DFT results

titanium molybdenum nitride TiMoN₂ in P4/mmm
functional: MACE-MPA-0 (machine-learned potential)
average volume per atom: 9.8 Å3/atom

scandium niobate in P4̄m2
functional: DFT-PBE
average volume per atom: 10.8 Å3/atom

ordered Ta₀.₆Nb₀.₄C in C2/m, uniaxial strain ∥ [010]: +1%
functional: PET-OMAD-S (machine-learned potential)
average volume per atom: 11.0 Å3/atom

chalcopyrite silver gallium sulfide
functional: MACE-MPA-0 (machine-learned potential)
average volume per atom: 22.2 Å3/atom
measured: volume 21.15 Å³/atom (diffraction)